{"compound": "monoclinic GeO12Si4Sn", "space_group": "C2, #5", "method": "SevenNet-0 (machine-learned potential)", "S-wave velocity of the polycrystalline material [km s⁻¹]": 3.024, "Debye temperature derived from elastic moduli [K]": 406.9}
{"compound": "orthorhombic CSi3(1 1 0) surface", "space_group": "Imm2, #44", "system": "16.1 Å thick film", "method": "LDA", "work function φ [eV]": 4.58}
{"compound": "FePtNi2", "space_group": "Imma", "system": "(110) surface, 4.2 Å film", "method": "BLYP", "work function φ [eV]": 4.71}
{"compound": "zinc(II) oxide(10-10) surface", "system": "11.2 Å thick film", "method": "PBEsol+D3(BJ)", "electron affinity χ [eV]": 4.66, "measured": "electron affinity 4.6 eV ((10-10) face)"}
{"compound": "orthorhombic AlAs3Ga3P", "space_group": "Amm2, #38", "system": "gallium-site cadmium (Cd_Ga) (next to 3 As and 1 P), doped with 16.7% cadmium", "method": "PBE", "unit-cell parameter a [angstrom]": 4.043, "cell length b [angstrom]": 8.125, "lattice parameter c [angstrom]": 11.46, "average of the 4 shortest interatomic distances from the doping site [angstrom]": 2.571, "atomic volume change ΔΩ/Ω0 [%]": 2.549}
{"compound": "trigonal CMoNTa(11-20) surface", "space_group": "P3m1, #156", "system": "8.8 Å thick film", "method": "revPBE", "remark": "doubtful", "DOS(EF) [states/eV per atom]": 0.335}
{"compound": "monoclinic GeNiPtSi(0 1 0) surface", "space_group": "P21/m, #11", "system": "5.4 Å thick film", "method": "r²SCAN", "surface energy per unit area [J/m²]": 1.54}
{"compound": "orthorhombic Ge2PdPt(0 1 0) surface", "space_group": "Pmc21, #26", "system": "6.1 Å thick film", "method": "BLYP", "calculated bandgap [eV]": 0.00}